Task: estimate the r²SCAN result for a GaMg6Ge2(013) slab (space group Immm).
Answer: work function 3.65 eV

Task: estimate the HSE result for Sc5C2Br9 (space group P-1).
Answer: calculated least direct gap 2.07 eV

Q: What does r²SCAN give for AlGaMg (space group Pnma)?
A: The formation energy is -0.12 eV per atom.

Task: estimate the HSE result for LaSbOSe2 (space group P21/m).
Answer: calculated band gap 0.16 eV
In the lab, LaSbOSe2 (P4/nmm) shows a band gap of 1.0 eV (powder, diffuse reflectance).

Task: estimate the a hydrogen-like model (on r2SCAN+rVV10's band mass) result for the Ga interstitial (Ga_i) in TeSe (space group P1) (remark: a hydrogen-like estimate).
Answer: defect's donor level, below the conduction-band bottom 0.00 eV

Q: What does r²SCAN give for MgBa2F6 (space group I4/mmm)?
A: The calculated band gap is 7.63 eV.

Task: estimate the an optimally tuned hybrid (PBE-based) result for Na2InAlTe4 (space group I-4).
Answer: tuned share of exact exchange at short range 37.7 % and spread of the Wannier function that it's tuned on 3.11 Å²

Task: estimate the HSE result for SnHgAg2Te4 (space group I-42m).
Answer: calculated least direct gap 0.27 eV and calculated band gap with spin-orbit coupling 0.00 eV

Task: estimate the an optimally tuned hybrid (PBE-based) result for wurtzite-stannite CdCu2GeS4 (space group Pmn21).
Answer: tuned share of exact exchange at short range 25.2 % and spread of the Wannier function that it's tuned on 4.10 Å²

Task: estimate the r2SCAN+U result for V5Mg8O16 (space group P-1).
Answer: shear modulus 101 GPa and Young's modulus 247 GPa

Q: What does r²SCAN give for Nb6Li3O11 (space group P-3m1)?
A: The formation energy is -2.51 eV per atom.

Q: What does HSE give for PtCa2O4 (space group Cmmm)?
A: The calculated least direct gap is 3.48 eV, the density is 5.60 g/cm³ and the energy above competing phases is -17 meV/atom.

Task: estimate the r²SCAN result for a neutral S-site vacancy (VS) in SnCa2S4 (space group Pnma).
Answer: change of the net moment by a vacancy 0.00 μB

Task: estimate the r²SCAN result for Cu12VAs3S16 (space group R3c).
Answer: shear modulus 35 GPa and Young's modulus 91 GPa

Q: What does r²SCAN give for Pd3S2 (space group R32)?
A: The bulk modulus is 113 GPa.

Task: estimate the r2SCAN+U result for Ba16Co15SbO48 (space group P-1).
Answer: volume 13.5 Å³ per atom

Task: estimate the r2SCAN+rVV10 result for Cu11Ba3 (space group Immm).
Answer: net magnetic moment 0.00 μB per atom

Task: estimate the r²SCAN result for Pd2MgLa2 (space group P4/mbm).
Answer: formation energy -0.74 eV per atom

Task: estimate the HSE06 with spin-orbit coupling where it matters, at 300 K result for AgScSe2 (space group P-3m1).
Answer: density-of-states mass of the holes in HSE06 0.33 mₑ

Task: estimate the GGA-PBEsol result for HfAu2 (space group I4/mmm).
Answer: volume 18.0 Å³ per atom

Task: estimate the r²SCAN result for Mo2Zn3O9 (space group P21/m).
Answer: calculated band gap 3.27 eV

Task: estimate the LDA result for a TiSi2-type TiGe2(131) slab.
Answer: work function 4.47 eV

Q: What does r2SCAN+rVV10 give for TaHfSe (space group P4/nmm)?
A: The calculated band gap is 0.00 eV.

Q: What does r2SCANh give for ordered Ag2GeTe0.25SeS1.75 (space group P1)?
A: The formation energy is -0.29 eV per atom.